Simulation summary

DFT (PBEsol) predicts that SiGe (Imm2) (uniaxial strain ∥ [100]: +1.6%, transverse dimensions constant) has a calculated min. direct gap of 0.247 eV.

PET-OMAD-S (machine-learned potential) gives face-centered cubic Au (at 4 GPa) an atomic volume of 16.5 A^3/atom. In experiments on Au (Fm-3m) at ambient pressure, the volume is 16.96 Å³/atom (diffraction).

DFT (PBEsol) predicts that CdSnSe$_2$ (P4/mmm) has a N(E) within ~0.2 eV of E$_F$ of 0.193 states/eV per atom and a mean carrier speed at the Fermi energy of 7.414 10⁵ m/s.

SevenNet-l3i5+D3(BJ) (machine-learned potential) predicts that Pb2TiSnO6 (P4/mmm) (remark: without LO-TO splitting) has a highest phonon wavenumber at q = 0 (without LO–TO splitting) of 733 1/cm.

GW (G0W0 from PBE) gives HfPtS2Se2 (Pm) (+6.75% shear strain between [010] and [100]) a calculated energy band gap of 1.01 eV.

DFT (PBE) predicts that HfTi$_2$CN$_2$ (I4/mmm) has an a of 3.135 Å, a c-axis lattice parameter of 13.03 Å, a calculated density of 8.153 g/cc and an average distance from each atom to its closest neighbor of 2.126 Å.

PBE0@PBE gives HfMoO5 (Pm) (+1.5% uniaxial strain along [100]) a calculated energy band gap of 3.07 eV.

rev-vdW-DF2 gives Mo$_2$WTaTe$_8$ (P3m1) a heat of formation of -0.21 eV per atom.

Tersoff (force field) predicts that GeSi$_3$ (R3m) (at 1 GPa) has an atomic volume of 20.4 A^3/atom.

r2SCAN meta-GGA predicts that Hf$_4$CN$_3$ (Cmmm) ((100)-plane biaxial strain: +2%) has a N(E) within ~0.2 eV of E$_F$ of 0.250 states/eV per atom, a ΔE vs. the undeformed cell of 16.33 meV/atom and a half-trace of the in-plane stress tensor (compression negative) of 10.82 GPa.

SCAN gives AlGaN$_2$ (P4/mmm) a calculated min. direct gap of 2.805 eV.

r2SCAN meta-GGA gives PtWTa$_2$Si$_4$ (Pm) a N(E) within ~0.2 eV of E$_F$ of 0.537 states/eV per atom.

DFT-LDA gives B$_2$NP (P-6m2) (at 6 GPa) an atomic volume of 11.1 A^3/atom.

r²SCAN+rVV10 predicts that AlBNSb (P3m1) (remark: doubtful: it includes the strain energy of another functional's geometry) has a heat of formation of 0.07 eV per atom.

DFT (PBEsol) gives MoZrHf$_2$N$_4$ (P-6m2) (P-6m2 ordered phase, 0% dissimilar pairs) a calculated energy band gap of 0.00 eV.

optB88-vdW predicts that CaSrAsI (Pmm2) ((001)-plane biaxial strain: -0.5%) has a directionally averaged hole effective mass (harmonic mean) of 0.869 m₀.

r2SCAN meta-GGA gives NiCoSi$_2$ (Pmn2$_1$) (+3% (100) biaxial strain, out-of-plane dimension fixed) a N(E) within ~0.2 eV of E$_F$ of 0.353 states/eV per atom.

HSE06@PBE gives GeSi$_2$N$_4$ (P2$_1$/m) ((001)-plane biaxial strain: -0.8%) a calculated min. direct gap of 5.205 eV.

DFT (PBEsol) gives Co$_2$LaAs$_2$ (I4/mmm) ((001)-plane biaxial strain: +3%) an a of 4.148 Å, a c-axis lattice parameter of 9.882 Å, a calculated density of 7.944 g/cc, an average distance from each atom to its closest neighbor of 2.525 Å, a minimum distance from As to its nearest neighbors of 2.350 Å and a longest As–neighbour distance in the first coordination sphere of 2.350 Å. In experiments on unstrained Co2LaAs2 (I4/mmm), a = 4.054 Å (295 K, powder X-ray diffraction).

TPSS gives TiNb$_2$HfO$_8$ (Pm) (+2.4% axial strain in the [100] direction) a N(E) within ~0.4 eV of E$_F$ of 0.438 states/eV per atom.

RPBE gives Cd$_4$PtAuLi$_2$ (R3m) (remark: doubtful: it includes the strain energy of another functional's geometry) a heat of formation of -0.29 eV per atom.

SCAN gives Pt$_2$GeSi (Pmc2$_1$) (applied [100]–[001] shear of +2.25%) a N(E) within ~0.2 eV of E$_F$ of 0.230 states/eV per atom.

BLYP predicts that SnCo$_2$Li (Fm-3m) has a ν$_{VRH}$ of 0.281, a longitudinal wave speed c$_L$ in a polycrystal of 5.017 km s⁻¹, a transverse wave speed c$_T$ in a polycrystalline solid of 2.770 km s⁻¹ and a Debye temperature Θ$_D$ from the average sound velocity of 383.7 K.

r²SCAN+D4 gives Ga4TeSeS2 (P3m1) an atomic volume of 24.5 A^3/atom.

RPBE gives beta-quartz GeO2 (P6222) (remark: doubtful) a directionally averaged hole effective mass (harmonic mean) of 3.572 m₀.

PET-OMat-S (machine-learned potential) gives Ge3Si3N8 (C2) (+1.2% biaxial strain in the (010) plane) an atomic volume of 10.8 A^3/atom.

optB88-vdW gives Sn$_2$La$_3$Ca$_3$ (Pmmm) a N(E) within ~0.2 eV of E$_F$ of 0.974 states/eV per atom, a shear modulus (VRH average) of 20.31 GPa and a Young's modulus E in the Hill approximation of 50.94 GPa.

DFT (PBE) predicts that Nb3GeO8 (P4/mmm) (remark: doubtful) has a c-axis lattice parameter of 10.27 Å.

DFT (PBEsol) gives Pt$_2$FeMn (P4/mmm) (with the lattice vectors of MnFeNi$_2$) a N(E) within ~0.2 eV of E$_F$ of 1.158 states/eV per atom, a mean carrier speed at the Fermi energy of 3.063 10⁵ m/s, a spin polarisation of the electronic states near the Fermi level of 32.40 % and a maximum spin magnetic moment on a single atom of 2.499 μ_B.

SevenNet-0 (machine-learned potential) predicts that Pd$_2$Hf$_3$Si$_3$ (Cmcm) (remark: without LO-TO splitting) has a highest phonon wavenumber at q = 0 (without LO–TO splitting) of 438 1/cm.

DFT (PBEsol) predicts that MoW$_2$O$_9$ (Cmmm) ((001)-plane biaxial strain: +1.6%) has a longest Mo–neighbour distance in the first coordination sphere of 1.922 Å and a strain along the (001) plane normal of -0.182 %.

PBE+U predicts that LiGdF4 (Cmcm) has a calculated E$_{CBM}$ − E$_{VBM}$ over the mesh k-points only (may exceed the true E$_g$, taken as 0 if below 0.1 eV) of 7.20 eV.